First-principles data

compound	symmetry	case	theory	remark	result	expt.
Ti2RhPtAl2	P-6m2	-	PBEsol	-	crystal density 8.445 g/cm3; nearest-neighbor distance averaged over all atoms 2.543 Å; unit cell dimension a 4.412 Å; lattice parameter c 5.223 Å; ⟨d⟩ from the Al site to its 11 NNs 2.731 Å	-
Al2B2P3Sb	R3m	-	r2SCAN	-	lowest Γ-point phonon frequency excluding acoustic modes (imaginary reported as negative) 82.22 cm^-1; lattice thermal conductivity at 300 K, averaged over x, y and z 30.53 W m⁻¹ K⁻¹; phonon thermal conductivity perpendicular to the c-axis at 300 K 37.76 W m⁻¹ K⁻¹; directionally averaged lattice thermal conductivity at 300 K without isotope scattering 31.01 W m⁻¹ K⁻¹	-
Sc3Ti3W2Zn4	I4/mmm	-	HSE06	-	magnetization M 0.1 μB per atom	-
Ti2CoAl3	P4/mmm	in the unit cell of Mn2CoAl3	r2SCAN	without LO-TO splitting	maximum zone-center phonon frequency (no LO-TO splitting) 459 cm^-1	-
GdCu4In	F-43m	-	HISS	-	calculated energy gap 0.0 eV	-
IBr3	P-1	at 2 GPa	LDA	-	lowest Γ-point phonon frequency excluding acoustic modes (imaginary reported as negative) 41.25 cm^-1	-
W2Mo	Cmmm	-	r2SCAN	-	V/N 16 Å³/atom	-
Pb6Se4S	C2	-	r2SCAN	-	S–neighbour distance averaged over the 6 closest atoms 2.998 Å; Se–neighbour distance averaged over the 6 closest atoms 3.055 Å	-
LaYSnSe	R3m	-	LDA	-	calculated energy gap 0.0 eV	-
ordered Mg0.4Zn0.6O	R3m	-	PBEsol	without LO-TO splitting	maximum zone-center phonon frequency (no LO-TO splitting) 631 cm^-1	-
ordered Mg0.5Hg0.25Zn0.25Se	P-4m2	-	PET-MAD-S 1.6 (machine-learned potential)	-	Hill-averaged shear modulus G_H 18.59 GPa; Young's modulus (Voigt–Reuss–Hill average) 49.59 GPa; single-crystal elastic constant C11 79.02 GPa; single-crystal elastic constant C12 26.97 GPa; single-crystal elastic constant C13 43.00 GPa; single-crystal elastic constant C33 63.65 GPa	-
Ag2AuIn	P4/mmm	-	LDA	without LO-TO splitting	maximum zone-center phonon frequency (no LO-TO splitting) 161 cm^-1	-
Al5C3N	P63mc	uniaxial strain ∥ [11-20]: +1%	r2SCAN	-	calculated minimum direct energy gap 1.910 eV	-
A15 Nb3Ge	Pm-3n	uniaxial strain ∥ [110]: -1.5%	r2SCAN	-	calculated energy gap 0.0 eV	unstrained Nb3Ge (Pm-3n): band gap 0 eV (a metal, no gap)
TiIrSi	Pnma	-	PBEsol	-	incompressibility 227 GPa	-
YHfZr	P3m1	-	PBEsol	-	single-crystal elastic constant C13 37.15 GPa; single-crystal elastic constant C33 140.2 GPa; single-crystal elastic constant C44 25.86 GPa; ħω_p (directional average) 4.339 eV; basal-plane Drude plasma energy ħω_p 4.346 eV; Drude plasma frequency for light polarized along c 4.326 eV	-
KTlPdCl3Br	Pm	-	r2SCAN	-	V/N 31 Å³/atom	-
FeNbO4	Pnc2	-	Hartree-Fock	not the ground state; without LO-TO splitting	maximum zone-center phonon frequency (no LO-TO splitting) 933 cm^-1	FeNbO4 (monoclinic, P2/c): highest zone-centre phonon 818 cm⁻¹ (Ag, highest Raman-active mode, Raman spectroscopy)
SnPb3C2Ge2	Pmm2	-1.6% isotropic strain within the (001) plane	PBEsol	-	density of states N(E) averaged over approximately E_F ± 0.2 eV 0.310 states/eV per atom; strain energy per atom 3.258 meV atom⁻¹; average in-plane stress (tensile positive) -1.173 GPa	-
AgBiF4	P4/mmm	-	PBEsol	-	ε(0) 26	-
metacinnabar (HgS)	-	uniaxial strain ∥ [001]: -1%	r2SCAN	without LO-TO splitting	maximum zone-center phonon frequency (no LO-TO splitting) 160 cm^-1	HgS (F-43m): highest zone-centre phonon 177 cm⁻¹ (film, optical spectra)
YCu5Te	P4/mmm	-	PET-OMat-S (machine-learned potential)	-	formation energy from the elements 0.1 eV/atom	-
Pt3Au2Cu	P-3m1	uniaxial strain ∥ [1-100]: -1%	MN15-L	-	density of states N(E) averaged over approximately E_F ± 0.2 eV 0.451 states/eV per atom	-
Ag2CdSiSe3Te	Cm	-	SOGGA	-	Debye temperature Θ_D from the average sound velocity 179.1 K	-
ordered Al0.5In0.5P0.25As0.25Sb0.5	Fmm2	-	PBEsol+D3(BJ)	doubtful: it includes the strain energy of another functional's geometry	formation energy from the elements -0.1 eV/atom	-
NiTe	R-3m	-	rVV10	-	lowest Γ-point phonon frequency excluding acoustic modes (imaginary reported as negative) 67.95 cm^-1	-
ZrIr2Zn	P4/mmm	+0.75% isotropic strain within the (110) plane	PET-OMat-S (machine-learned potential)	-	strain energy per atom 2.061 meV atom⁻¹; average in-plane stress (tensile positive) 2.784 GPa	-
ZrTa3Ge2	Fmm2	-	PBEsol	-	density of states N(E) averaged over approximately E_F ± 0.2 eV 0.565 states/eV per atom; Hill-averaged shear modulus G_H 109.4 GPa; Young's modulus (Voigt–Reuss–Hill average) 275.6 GPa; ħω_p (directional average) 3.732 eV; orientation-averaged ρλ product 15.18 10⁻¹⁶ Ω m²; polycrystalline Poisson's ratio ν (Hill average) 0.260	-
ScNi2B2	C2/c	on the lattice of YNi2B2	r2SCAN	-	electron-phonon resistivity at 300 K 64 μΩ-cm	-
AuZn	Pm-3m	on the lattice of AuCu	PBEsol	-	density of states N(E) averaged over approximately E_F ± 0.2 eV 0.221 states/eV per atom; average v_F 15.40 10⁵ m/s	-
Cu2GaBS4	I-4	+4.5% uniaxial strain along [100], other dimensions held	PBEsol	-	strain energy per atom 14.04 meV atom⁻¹; tension-positive uniaxial stress 6.109 GPa	-
V2Pd	P4/nmm	under 2 GPa pressure	r2SCAN	-	lowest Γ-point phonon frequency excluding acoustic modes (imaginary reported as negative) 86.25 cm^-1	-